First-principles data

cubic KTaO3, ε_biax = +0.8% in the (111) plane | PBE0 | theoretical smallest direct gap: 4.800 eV; vs lab value: unstrained KTaO3 (Pm-3m): smallest direct gap 4.35 eV (single crystal, spectroscopic ellipsometry)
BaTiO3 (Amm2), +4.5% uniaxial strain along [100] | HSE06 hybrid DFT | theoretical smallest direct gap: 3.856 eV; vs lab value: unstrained BaTiO3 (P4mm): smallest direct gap 3.05 eV (298 K, optical absorption)
Ga2AlP3 (P3m1) | rSCAN | theoretical smallest direct gap: 2.443 eV
InGa5P3As3 (Cm), ε_biax = -1.5% in the (001) plane | HSE06@PBE | theoretical smallest direct gap: 1.499 eV
WMoSe4, atomically thin sheet, +0.5% in-plane biaxial strain | HSE06 hybrid DFT | theoretical smallest direct gap: 2.046 eV
ilmenite-type LiAsO3 | r2SCAN meta-GGA | theoretical smallest direct gap: 4.819 eV
Pb3HfTi2O9 (P-3m1) | HSEsol | theoretical smallest direct gap: 3.496 eV
MgZn3O4 (P3m1), -0.5% biaxial strain in the (0001) plane | PBEsol+D3 | theoretical smallest direct gap: 1.315 eV; vs lab value: Mg0.25Zn0.75O (alloy, wurtzite, P63mc): band gap 3.8 eV (film, 300 K, optical absorption)